Simulation summary

Experiment gives unstrained V (Im-3m) a volume of 13.89 Å³/atom (diffraction).
Task: estimate the DFT (r2SCAN) result for bcc vanadium metal (-0.75% uniaxial strain along [111]).
Answer: average volume per atom 13 Å3/atom

Q: What does DFT (r2SCAN) give for Na2GeMoN4 (I-4) (+1.6% uniaxial strain along [001], other dimensions held)?
A: The calculated band gap is 2.0 eV.

Q: What does vdW-DF3-opt1 give for monoclinic ordered SrSn2Sb1.5As0.5 (Cm, monoclinic) (remark: doubtful: the gap is so narrow that the bands may be crossed or inverted)?
A: The calculated band gap is 0.1 eV.

Task: estimate the B3PW91 result for tetragonal potassium lithium tungstate (KLiWO4) (I-4, tetragonal).
Answer: calculated band gap 7.1 eV

Q: What does evGW0@r2SCAN give for monoclinic manganese(II) niobate (MnNb2O6) (C2/m, monoclinic)?
A: The calculated band gap is 3.7 eV.

Task: estimate the DFT (PBEsol) result for rhombohedral InTl2ScCl6 (R3, rhombohedral) (-3% uniaxial strain along [1-100]).
Answer: average volume per atom 31 Å3/atom

Task: estimate the vdW-DF-C09 result for CdZnTe2 (I-42d).
Answer: ΔE relative to R3m -13.29 meV per atom

Task: estimate the HSE12s result for trigonal Hg2Cu2MgSr (P-3m1, trigonal).
Answer: average volume per atom 22 Å3/atom

As measured, OsSb2 (Pnnm) has a band gap of 0.2 eV.
Q: What does hybrid DFT (HSE06) give for OsSb2 (Pnnm)?
A: The calculated band gap is 0.8 eV.

Q: What does HSEsol+SOC give for AuCd-type IrMo?
A: The D(E) averaged from about 0.2 eV below to about 0.2 eV above EF is 0.523 states/eV per atom and the ⟨vF⟩ is 6.375 10⁵ m/s.

Task: estimate the DFT (PBEsol) result for LaCa (R-3m).
Answer: average volume per atom 37 Å3/atom

Q: What does DFT (r2SCAN) give for tetragonal InZnSr4 (P4/mmm, tetragonal) (+2.4% uniaxial strain along [001]) (remark: without LO-TO splitting)?
A: The ω_max(Γ) is 109 1/cm.

Task: estimate the DFT (r2SCAN) result for ilmenite CdSnO3 (R-3).
Answer: Voigt–Reuss–Hill shear modulus 49.94 GPa, Young's modulus (Voigt–Reuss–Hill average) 135.1 GPa, stiffness matrix element C11 274.4 GPa, stiffness matrix element C12 143.8 GPa, stiffness matrix element C13 99.21 GPa and stiffness matrix element C33 185.0 GPa

Task: estimate the DFT (r2SCAN) result for Ga2B5N6P (R3m) (remark: without LO-TO splitting).
Answer: ω_max(Γ) 1220 1/cm

Task: estimate the mBEEF result for hexagonal InRbPH (P6_3mc, hexagonal).
Answer: heat of formation -0.4 eV atom⁻¹

Q: What does DFT (r2SCAN) give for tetragonal HfCu2MgTe4 (I-42m, tetragonal) (-1% biaxial strain in the (001) plane)?
A: The calculated direct gap Eg,dir is 1.059 eV.